Simulation summary

vdW-DF-cx run on AgAlTe2 (space group No. 122) finished: computed E_g (direct) = 1.12 eV; vs experimental value: band gap 2.27 eV (chalcopyrite, 300 K)
HSEsol run on MgNb2O6 (space group Pbcn) finished: lattice parameter a = 14.116 Å, unit cell dimension b = 5.653 Å, lattice parameter c = 4.985 Å; vs experimental value: a = 14.188, b = 5.7, c = 5.033 Å (diffraction, on the paper's own axes)
RPBE run on rock salt LiI finished: formation enthalpy = -1.2 eV/atom; vs experimental value: formation enthalpy -270.41 kJ/mol, or -1.4013 eV/atom (298.15 K)
DFT (PBE) run on Cd4As2Br3 (space group No. 205) finished: formation enthalpy = -0.5 eV/atom
r²SCANh run on Hf2SnC MAX phase (space group P63/mmc) finished: lattice parameter a = 3.314 Å, lattice parameter c = 14.510 Å; vs experimental value: a = 3.32, c = 14.39 Å (211 MAX phase)
vdW-DF3-opt2 run on Ag2WO4 (space group Pnn2) finished: atomic volume = 14 Å³/atom
HSEsol run on SrO2 (space group No. 139) finished: atomic volume = 13 Å³/atom; vs experimental value: volume 13.76 Å³/atom (diffraction)
DD-RSH-CAM with spin-orbit coupling run on Zn2GeO4 (space group No. 148), r²SCAN-relaxed geometry finished: computed band-gap energy = 6.2 eV; vs experimental value: band gap 4.9 eV (300 K)
PBEsol-1/2 run on rock-salt CsF (space group Fm-3m), on the r2SCAN structure finished: computed E_g (direct) = 9.41 eV
vdW-DF2 run on C11b Hf2Cu finished: atomic volume = 20 Å³/atom; vs experimental value: volume 18.64 Å³/atom (diffraction)
DFT (r2SCAN) run on C15 HfCo2 finished: μ_spin(Hf) = 0.27 Bohr magnetons
r²SCAN0 run on CaNb2O6 (space group Pbcn) (remark: of the electrons alone, at long wavelengths) finished: refr. index = 1.98, linear birefringence = 0.0897; vs experimental value: refractive index 2.19 (along c, immersion in S-Se melts)
RPBE run on LiBa4Ta3O12 (space group P63mc) (remark: of the electrons alone, at long wavelengths) finished: refr. index = 2.13, linear birefringence = 0.0771
revPBE run on C15 ScIr2 (space group Fd-3m) finished: formation enthalpy = -0.7 eV/atom; vs experimental value: formation enthalpy -198.9 kJ/mol (powder, direct synthesis calorimetry)
revPBE+D3 run on SrMgF4 (space group P21) finished: lattice parameter a = 7.610 Å, unit cell dimension b = 17.109 Å, lattice parameter c = 7.873 Å, lattice parameter β = 104.89 deg
BLYP run on α-Li2IrO3 finished: lattice parameter a = 5.427 Å, unit cell dimension b = 8.587 Å, lattice parameter c = 5.322 Å, lattice parameter β = 111.72 deg; vs experimental value: a = 5.17, b = 8.937, c = 5.123 Å (powder XRD, on the paper's own axes)